Computed values

AgZn₂BO₄ (I4̄2m) by SevenNet-0 (machine-learned potential) -> average volume per atom 11 Å³/atom
CsCl-type LaIn (Pm3̄m) by r²SCAN -> average volume per atom 31 Å³/atom
W4SeTe7 (Cm), +1.6% uniaxial strain along [001] by r²SCAN+rVV10 -> average volume per atom 25 Å³/atom
CaPtF (R3̄m) by PET-MAD-S 1.6 (machine-learned potential) -> average volume per atom 19 Å³/atom
InGa₄P₂As₃ (R3m) by GGA-PBEsol -> average volume per atom 23 Å³/atom
TaTiW2 (P2/m) by GGA-PBEsol -> average volume per atom 16 Å³/atom
PbZn3TeSe3 (Pm) by PET-MAD-S 1.6 (machine-learned potential) -> average volume per atom 27 Å³/atom
Ti₅Cu (Cmmm) by r²SCAN -> average volume per atom 16 Å³/atom
graphite (C) (P63/mmc), started as P63/mmc by GFN1-xTB (tight binding) -> average volume per atom 9 Å³/atom [experiment: volume 8.82 Å³/atom (diffraction)]
Cr₄Ru (I4/m), ε_biax = -1% in the (001) plane by GGA-PBEsol -> average volume per atom 12 Å³/atom
Ta₃Mn (P4/mmm) by r²SCAN -> average volume per atom 16 Å³/atom
MnFe2Al3 (Cmmm) by r²SCAN -> average volume per atom 13 Å³/atom
zinc-blende indium mononitride, pressurized to 2.5 GPa by r²SCAN -> average volume per atom 15 Å³/atom [experiment: InN (P63mc) at ambient pressure: volume 15.39 Å³/atom (diffraction)]
Au₄PdIn (C2/m) by SOGGA -> average volume per atom 17 Å³/atom
MgLaRu₂Ge₂ (P4mm) by r²SCAN -> average volume per atom 20 Å³/atom
MgRuSi2O6 (C2/m) by MACE-MPA-0 (machine-learned potential) -> average volume per atom 11 Å³/atom
CaAuF₅ (P1̄) by HSE -> average volume per atom 19 Å³/atom
Mo₂WB₆ (R3̄m) by AM05 -> average volume per atom 9 Å³/atom
CaHAs (Pnma) by optB86b-vdW -> average volume per atom 19 Å³/atom
VSbO₅ (C2/c) by LDA+U -> average volume per atom 14 Å³/atom
B1 lead monoselenide, ε_biax = +1.2% in the (110) plane by PET-OMAD-S (machine-learned potential) -> average volume per atom 29 Å³/atom [experiment: unstrained PbSe (Fm-3m): volume 28.67 Å³/atom (298 K, diffraction)]
FeB-type hafnium monosilicide, ε_biax = +0.5% in the (100) plane by HSE12s -> average volume per atom 17 Å³/atom [experiment: unstrained HfSi (Pnma): volume 16.97 Å³/atom (diffraction)]
Ti₃Mo₂Co (P4/mmm) by r²SCAN -> average volume per atom 15 Å³/atom
Ba₂CuNiGe₆ (Amm2) by HISS+SOC -> average volume per atom 20 Å³/atom